Calculated properties

r²SCAN, at 300 K with vibrations gives scheelite-type BaWO4 (I41/a) a cell volume per atom of 17.1 A^3/atom.

When RbBr (Fm-3m) is measured, the bulk modulus is 13.24 GPa (NaCl structure, ultrasonic). rVV10 predicts that rocksalt RbBr has a compression modulus of 16 GPa.

As measured, Yb2Ti2O7 (Fd-3m) has a = 10.007 Å (cubic pyrochlore, 100 K, neutron powder diffraction). SCAN predicts that pyrochlore Yb2Ti2O7 has a lattice parameter a of 9.994 Å.

PBE0 predicts that H3PO4 (P21/c) has a lattice parameter a of 5.928 Å, a lattice parameter b of 4.811 Å, a lattice parameter c of 12.483 Å and a crystallographic angle β of 96.73 degrees.

rVV10 gives tetragonal U3Si a spin moment of uranium of 0.00 μB.

Measurements on CoO (Fm-3m) find a volume of 9.65 Å³/atom (diffraction). GGA-PBEsol predicts that rocksalt CoO has a cell volume per atom of 8.8 A^3/atom.

PBE+D3 predicts that KB6 (Pm-3m) has a ΔEf of -0.03 eV/atom.

Experiment gives Zn2SiO4 (R-3) a band gap of 5.4 eV (willemite). r²SCAN+D4 gives Zn2SiO4 (R-3) a theoretical minimum direct band gap of 3.53 eV.

r²SCAN gives corundum-type Mg4Ta2O9 (using r2SCAN+D4 cell and atomic positions) (remark: of the electrons alone, at long wavelengths) a refractive index (RI) of 1.90 and an optical anisotropy Δn of 0.0198.

Experiment gives PbSO4 (Pnma) a formation enthalpy of -919.94 kJ/mol (anglesite, 298 K). r²SCAN+D4 predicts that anglesite (PbSO4) (Pnma) has a ΔEf of -1.64 eV/atom.

HSE predicts that Ca2CuO3 (Immm) has a polycrystalline shear modulus G of 68.8 GPa, an effective isotropic Young modulus Y of 174 GPa, an aggregate Poisson's ratio of 0.263, a C11 of 191 GPa, a C12 of 34.3 GPa and a C13 of 44.9 GPa.

GGA-PBE gives orthorhombic NdGaO3 (remark: the highest of several in any direction) an ωLO(Γ) of 597 1/cm.